Calculated properties

When Na₂SnPbI₆ (space group P4/mmm) is calculated with GW (G₀W₀@PBE), the computed band-gap energy is 0.99 eV.
When Ru2Ni (space group C2/m) (-1.5% biaxial strain in the (001) plane, other dimensions held) is calculated with DFT (PBEsol), the mean nearest-neighbour (NN) spacing is 2.512 Å, the shortest Ru–neighbor distance in the first coordination shell is 2.514 Å and the largest Ru–ligand distance in the first coordination shell is 2.622 Å.
We ran PBE0 on SeS2 (space group C2) and found that its computed smallest direct gap is 3.095 eV.
When MnPtNi₆ (space group Fm-3m) (under uniaxial strain of +0.75% in the [001] direction) is calculated with DFT (PBEsol), the net spin moment is 0.92 Bohr magnetons per atom.
When unstrained Ru (P63/mmc) is measured, the volume is 13.57 Å³/atom (diffraction). We ran CHGNet 0.3.0 (machine-learned potential) on hcp Ru (biaxial ε_∥ = +2%, (0001) plane) and found that its atomic volume is 14.2 Å³ per atom.
In the lab, HgI (I4/mmm) shows a band gap of 2.37 eV (at 300 K, by optical absorption, on a single crystal). When moschelite (HgI) (space group I4/mmm) (pressure: 2 GPa) is calculated with GW (G₀W₀@PBE), the computed band-gap energy is 1.74 eV.
Experimentally, TiS2 (C2/m) at ambient pressure has a volume of 39.12 Å³/atom (diffraction). When TiS₂ (space group Fm-3m) (pressure: 4 GPa) is calculated with DFT (PBEsol), the atomic volume is 16.7 Å³ per atom.
When ordered Na₀.₅Li₀.₅AsF₆ (space group R-3m) (pressure: 4.5 GPa) is calculated with HSE06@PBE, the computed band-gap energy is 7.53 eV.
We ran DFT (PBE) on ordered Ge₀.₅Si₀.₅O₂ (space group Cmmm) (under uniaxial strain of +1.2% in the [100] direction) and found that its atomic volume is 9.0 Å³ per atom.
When ordered Mg₂Ge₀.₅Si₀.₅O₄ (space group C2/m) is calculated with DFT (r2SCAN) (remark: doubtful), the hole effective mass (harmonic mean over directions) is 3.263 m₀.
When K₂BiAsSnS₆ (space group P3) (biaxial ε_∥ = +1%, (0001) plane) is calculated with DFT (r2SCAN), the a-axis lattice constant is 6.897 Å, the unit cell dimension c is 7.351 Å, the crystallographic density D_x is 3.691 g/cc, the mean nearest-neighbour (NN) spacing is 2.574 Å, the shortest As–neighbor distance in the first coordination shell is 2.301 Å and the largest As–ligand distance in the first coordination shell is 2.301 Å.
We ran PBEsol+U on Cd3MgS2Se2 (space group P3m1) and found that its hole effective mass (harmonic mean over directions) is 0.351 m₀.